DFT results

- wurtzite-stannite Cu2CdSiS4, at 5 GPa: HSE06 average volume per atom 18.4 Å³ per atom; vs observed: Cu2CdSiS4 (Pmn21) at ambient pressure: volume = 19.24 Å³/atom (diffraction)
- In3AlP3Sb [Pmm2], under biaxial strain of +3% in the (100) plane: HSE06 theoretical smallest direct gap 0.725 eV, energy relative to the unstrained structure 19.05 meV per atom, mean in-plane stress σ_∥ (positive = tensile) 3.741 GPa
- Ca2LaNbO6 [C2/m]: vdW-DF2 formation energy per atom -3.43 eV atom⁻¹
- CaAl3 [Fm-3m], fixed CaMg3 cell: LDA (remark: doubtful) electronic density of states near the Fermi level (within about 0.2 eV) 0.667 states/eV per atom, average v_F 7.725 10⁵ m/s
- Mg2YSi2 [P4/mmm], +0.8% biaxial strain in the (001) plane: HSE06 electronic density of states near the Fermi level (within about 0.2 eV) 0.261 states/eV per atom, energy relative to the unstrained structure 1.374 meV per atom, mean in-plane stress σ_∥ (positive = tensile) 1.380 GPa
- MgAg2SiSe4 [Pmn21]: r2SCAN min. optical phonon freq. at Γ (imag. as negative) 26.30 cm-1, mean high-frequency relative permittivity 6.055, orientationally averaged refractive index in the long-wavelength limit 2.461
- Sc3Sb2Te [P-3m1]: HSE12 average volume per atom 25.2 Å³ per atom
- HfZrGeN [P-6m2], fixed HfZrSnN cell: r2SCAN-L electronic density of states near the Fermi level (within about 0.2 eV) 0.412 states/eV per atom